DFT results

At the PET-OMat-S (machine-learned potential) level, iron(III) antimonate (FeSbO$_{4}$) (I4$_{1}$md, no. 109) (+2.4% isotropic strain within the (001) plane) shows a volume of 11.9 Å3/atom.
At the LAK level, TiSnO$_{4}$ (titanium tin oxide) (I$\bar{4}$m2, no. 119) (remark: doubtful: it includes the strain energy of another functional's geometry) shows a ΔE$_{f}$ of -2.66 eV per atom.
At the DFT (PBEsol) level, Ti$_{5}$Pt$_{4}$NiGe$_{5}$ (titanium platinum nickel germanide) (R3m, no. 160) (at p = 3 GPa) shows a m$_{e}$* of 2.25 mₑ.
At the optB88-vdW level, CdV$_{2}$S$_{6}$ (cadmium vanadium sulfide) (C2/m, no. 12) (at the lattice parameters of MnV$_{2}$S$_{6}$) shows a calculated bandgap energy of 0.00 eV.
At the hybrid DFT (HSE06) level, ZGP (ZnGeP$_{2}$) (Fdd2, no. 43) (remark: doubtful: two programs disagree under PBEsol) shows an Im(ñ) at 589 nm of 0.001.
At the TASK level, RbHgTlCl$_{6}$ (rubidium mercury thallium chloride) (P312, no. 149) (at the lattice parameters of CsHgTlCl$_{6}$) shows a m$_{e}$* of 2.16 mₑ.
At the DFT (PBEsol) level, Pt$_{2}$Zn$_{4}$GaSi (platinum zinc gallium silicide) (P$\bar{6}$m2, no. 187) shows an average DOS within approximately ±0.2 eV of the Fermi level of 0.162 states/eV per atom.
According to DFT (LDA), Hg1 Se1 Sn1 Te1 (P6$_{3}$mc, no. 186) (remark: doubtful: it includes the strain energy of another functional's geometry) has a ΔE$_{f}$ of -0.10 eV per atom.
According to MACE-MPA-0 (machine-learned potential), Br3 Cl4 Cs4 I1 Sn2 (Amm2, no. 38) has a volume of 42.6 Å3/atom.
At the HSE03 level, Ti$_{2}$Cd intermetallic (P6$_{3}$/mmc, no. 194) shows an average DOS within approximately ±0.2 eV of the Fermi level of 0.409 states/eV per atom, a spin polarization near the Fermi level of 27.13 %, a Hill-averaged shear modulus G$_{H}$ of 46.40 GPa, a Hill-averaged Young's modulus of 120.9 GPa, an elastic stiffness constant C$_{11}$ of 175.1 GPa and an elastic stiffness constant C$_{12}$ of 93.12 GPa.
According to DFT (r2SCAN), MgCdZnSe$_{3}$ (magnesium cadmium zinc selenide) (P6$_{3}$mc, no. 186) (at p = 1.5 GPa) has an orientationally averaged effective hole mass (harmonic average) of 0.514 mₑ and a median ħω of optical transitions of 6.076 eV.
At the GFN1-xTB (tight binding) level, 4H-Ag (P63/mmc) shows a volume of 18.9 Å3/atom. In experiments on it, the volume is 18.04 Å³/atom (diffraction).
According to DFT (r2SCAN), Hf3 Nb2 Se9 Te1 (P3m1, no. 156) has a calculated bandgap energy of 0.00 eV.
According to r2SCAN+D3(BJ), HfZrVS6 (Cm) (spins alternating (010) planes) has a net spin moment of 0.00 μB per atom.
According to RPA@r2SCAN, AgZnNbO$_{4}$ (silver zinc niobium oxide) (I$\bar{4}$, no. 82) has a ΔE$_{f}$ of -1.78 eV per atom.
According to GFN1-xTB (tight binding), B3 In1 N4 (Amm2, no. 38) (remark: doubtful: it relaxed to a cell whose proportions differ from the given one's by over 8%) has a volume of 11.9 Å3/atom.
At the GLLB-SC level, cubic Hf3N4 (I-43d) (+1.2% uniaxial strain along [111]) shows a m$_{e}$* of 0.45 mₑ.
According to hybrid DFT (HSE06), cadmium silicon phosphide (CdSiP$_{2}$) (I$\bar{4}$2d, no. 122) (ε = -2.4% along [110], all other strain components zero) has a calculated smallest valence-to-conduction band gap at the same k-point of 1.992 eV, an orientationally averaged effective hole mass (harmonic average) of 0.310 mₑ, an elastic strain energy of 5.896 meV/atom and a uniaxial tensile stress (negative in compression) of -3.769 GPa. As measured, unstrained CdSiP2 (chalcopyrite, I-42d) has a smallest direct gap of 2.75 eV (300 K, electroreflectance) and a hole mass of 0.7 m_e.
According to hybrid DFT (HSE06), LaAlSe$_{2}$ (lanthanum aluminum selenide) (Cm, no. 8) (at p = 1.5 GPa) has a maximum distance from Al to its first-shell neighbors of 2.582 Å and a (V − V$_{0}$)/V$_{0}$ of -2.447 %.
At the DFT (PBEsol) level, SrMgCdSi2 (P42/mmc) shows a bulk modulus of 58 GPa.
At the TASK level, Pb$_{3}$CdSe$_{4}$ (lead cadmium selenide) (Amm2, no. 38) (at p = 2 GPa) shows a median ħω of optical transitions of 3.920 eV.
According to r2SCAN+D3(BJ), TiHfSn2S8 (P2/m) has a mean bond length between the Hf site and its 6 nearest neighbours of 2.544 Å.
According to DFT (r2SCAN), Hf1 Pt2 Si6 Ti1 Zr2 (Cm, no. 8) (at the lattice parameters of HfTiZr$_{2}$Ni$_{2}$Si$_{6}$) has an average DOS within approximately ±0.4 eV of the Fermi level of 0.545 states/eV per atom.
At the DFT (PBEsol) level, silver zinc tin sulfide (Ag$_{2}$ZnSnS$_{4}$) (P$\bar{4}$2c, no. 112) shows a ΔE$_{f}$ of -0.39 eV per atom.
According to HSE12, Al1 Cd2 Ga1 Hf2 Ti2 (Pmm2, no. 25) has a calculated bandgap energy of 0.00 eV.
According to SevenNet-l3i5 (machine-learned potential), C2 N3 Si2 V3 (R3m, no. 160) has a ΔE$_{f}$ of -0.51 eV per atom.
At the DFT (PBEsol) level, Rb$_{2}$CaZn$_{2}$S$_{4}$ (rubidium calcium zinc sulfide) (C2/m, no. 12) shows a calculated smallest valence-to-conduction band gap at the same k-point of 2.360 eV.
According to hybrid DFT (HSE06), Pd$_{2}$Sn intermetallic (Cmc2$_{1}$, no. 36) has a ΔE$_{f}$ of -0.68 eV per atom.
At the MS1 level, CrPt5 (P4/mmm) shows an average DOS within approximately ±0.2 eV of the Fermi level of 1.154 states/eV per atom, a spin polarization near the Fermi level of 9.94 % and a largest single-site spin moment (m$_{max}$) of 1.301 Bohr magnetons.
At the LDA (VWN) level, Au7Cu2 (P-31m) shows an average DOS within approximately ±0.2 eV of the Fermi level of 0.277 states/eV per atom.
At the HSE12 level, Ge3 Si1 Sn6 (Imm2, no. 44) (at p = 2 GPa) shows a volume of 28.4 Å3/atom.
At the DFT (PBEsol) level, cobalt oxyfluoride (CoOF) (P4$_{1}$2$_{1}$2, no. 92) (remark: not the ground state) shows a net spin moment of 0.66 μB per atom.